First-principles data

Compound & Symmetry & Case & Method & Remark & Volume [Å³ per atom] & lab value \\
\hline
CaZrO3 & No. 38 & - & SevenNet-l3i5 (machine-learned potential) & - & 14.7 & CaZrO3 (Pm-3m): volume 12.99 Å³/atom (diffraction) \\
NpNi2 & No. 166 & - & LDA & - & 13.3 & NpNi2 (Fd-3m): volume 14.90 Å³/atom (diffraction) \\
TiNi2Al5 & No. 8 & - & PBEsol & - & 13.9 & - \\
Ca2MgAg4In3 & No. 115 & - & LDA & - & 22.2 & - \\
MgScRhPt & No. 216 & - & PET-MAD-S 1.6 (machine-learned potential) & - & 15.9 & - \\
cubic perovskite KNbO3 & - & +2% uniaxial strain along [001] & PBEsol & - & 12.8 & unstrained KNbO3 (P4mm): volume 12.98 Å³/atom (diffraction) \\
Ti6W5Al & No. 71 & -1.5% uniaxial strain along [100] & PET-OMat-S (machine-learned potential) & - & 16.1 & - \\
YGaSiGe & No. 123 & - & HISS+SOC & - & 18.8 & - \\
Li2YAsO4 & No. 10 & - & MACE-MPA-0 (machine-learned potential) & - & 11.7 & - \\
SrRuS3 & No. 62 & - & HSE06 & doubtful & 20.0 & - \\
Cr2ZnN & No. 194 & - & MS0 & - & 10.3 & - \\
HgAl4P4Te & No. 160 & - & PBEsol & - & 22.6 & - \\
Ni5AgIn9 & No. 157 & +2% biaxial strain in the (0001) plane & PBEsol & - & 18.5 & - \\
BaZnMnO4 & No. 42 & - & r2SCAN & - & 13.5 & - \\
ordered Ta1.5Nb0.5WAg & No. 25 & at 3 GPa & MACE-MPA-0 (machine-learned potential) & - & 17.3 & - \\
PbMoF6 & No. 225 & - & LDA & - & 20.5 & - \\